cubic hafnia was studied in PBE, where its energy relative to the P21/c structure equals 80.34 meV/atom.

Within PBEsol, full-Heusler MnNi2Sb is found to have a volume of 13.3 Å³/atom. In the lab, MnNi2Sb (Fm-3m) shows a volume of 13.50 Å³/atom (diffraction).

Within HSE06@PBE, Ga2S2Te (I41md) is found to have a calculated smallest direct gap of 2.916 eV.

CsCl-type LiPd was studied in r2SCAN (remark: doubtful: it includes the strain energy of another functional's geometry), where its energy relative to the P-6m2 structure equals 26.72 meV/atom.

A 2D form of thallium(I) iodide (biaxial in-plane strain ε = +0.5%) was studied in r2SCAN, where its electron affinity equals 2.30 eV.

A sheet of Mn2VSbTe5 (+3% biaxial strain in its plane) was studied in PBE, where its magnetic moment equals 1.29 μB/atom.

Within rVV10, nickel(II) iodide (C2/m) is found to have a mean distance from the Ni site to its 6 nearest neighbours of 2.769 Å.

Ru2Cu3 (R-3m) ((0001) biaxial strain, ε = -0.5%) was studied in PBEsol, where its strain normal to the (0001) plane equals 0.358 %.

Within PBE, SnGe3 (P-4m2) is found to have a lowest optical phonon at the zone centre (negative if imaginary) of 59.53 cm⁻¹.

ReWS2Se2 (P-6m2) (-1% uniaxial strain along [1-100]) was studied in LDA, where its calculated band gap equals 0.00 eV.

VMoSi4 (F222) (constrained to the TiMoSi4 lattice) was studied in PBEsol, where its calculated band gap equals 0.00 eV.

Within PBEsol, SrAl2HfO6 (Imm2) (-4.5% strain along [100], no Poisson relaxation) is found to have a calculated band gap of 4.02 eV.

A 2D form of cadmium iodide (biaxial in-plane strain ε = +2.25%) was studied in PET-OMat-S (machine-learned potential), where its energy relative to the unstrained cell equals 5.022 meV/atom and its mean in-plane stress, positive in tension equals 0.628 N/m.

Within r2SCAN, ZrTi3Si8 (Amm2) is found to have a volume of 14.9 Å³/atom.

Within PBEsol, 33R-SiC (R3m) (-1.6% uniaxial strain along [0001]) is found to have a volume of 10.2 Å³/atom. Experimentally, unstrained SiC (P3m1) has a volume of 10.35 Å³/atom (diffraction).

Au2P3 (C2/m) was studied in PBEsol, where its formation energy equals -0.12 eV/atom. Experiment gives Au2P3 (C2/m) a formation enthalpy of -23.3 kcal/mol (298 K).

Within r2SCAN, Sc2O3 (R3m) is found to have an energy relative to the Pna21 structure of 53.28 meV/atom.

Within PBEsol, cubic AlLaO3 (Pm-3m) (uniaxial [110] strain of +1%) (remark: doubtful) is found to have a hole mass (harmonic mean over directions) of 0.935 m_e.

Within PBEsol, CoCu (Imma) is found to have a density of states within about 0.4 eV of the Fermi level of 1.004 states/eV per atom, a spin polarisation near the Fermi level of -67.80 %, a largest spin moment on one atom of 1.639 μB and an energy relative to the R-3m order of 16.65 meV/atom.

HfZrTaNb2N5 (Imm2) was studied in PBE, where its lattice constant a equals 3.159 Å, its lattice constant b equals 4.452 Å, its lattice constant c equals 15.98 Å, its density equals 10.44 g/cm³ and its mean distance to the nearest neighbour equals 2.213 Å.

Within HSE03, ScInO3 (R3c) (on the lattice of ScBiO3) is found to have a calculated band gap of 3.13 eV.

YScAlN3 (Imm2) (at 4 GPa) was studied in PBEsol (remark: doubtful), where its electron effective mass equals 0.27 m_e.

AgIn (P-6m2) (+1.5% uniaxial strain along [11-20]) was studied in r2SCAN, where its volume equals 20.7 Å³/atom.

Within PBEsol, TaNbCN (R3m) ((10-10) biaxial strain, ε = +1%) is found to have a volume of 11.0 Å³/atom.

TaZn2 (Fd-3m) (uniaxial [111] strain of -0.5%) was studied in PBE, where its density of states at the Fermi level equals 0.388 states/eV per atom, its energy relative to the unstrained cell equals 0.341 meV/atom and its uniaxial stress, positive in tension equals -1.191 GPa.

Within MACE-MPA-0 (machine-learned potential), CsS2O6 (R-3m) is found to have a formation energy of -0.72 eV/atom.

Li3SbNi2O6 (C2/m) (C2/m order with 56% unlike pairs) was studied in HSEsol, where its magnetic moment equals 0.33 μB/atom.

InGaAl2O6 (R3) was studied in MACE-MPA-0 (machine-learned potential), where its lowest optical phonon at the zone centre (negative if imaginary) equals 149.6 cm⁻¹.

Within PBE, CuFeBr4 (Cmmm) is found to have a density of states within about 0.2 eV of the Fermi level of 0.744 states/eV per atom, a spin polarisation near the Fermi level of -14.23 % and a largest spin moment on one atom of 3.526 μB.

Within LDA+U, SnSi3O8 (Immm) is found to have a calculated smallest direct gap of 3.535 eV.

Heusler TaRu2Al was studied in PET-OMat-S (machine-learned potential), where its formation energy equals -0.72 eV/atom.

Within PBEsol, Rb4ZnHgCl8 (Pm) is found to have a volume of 31.8 Å³/atom.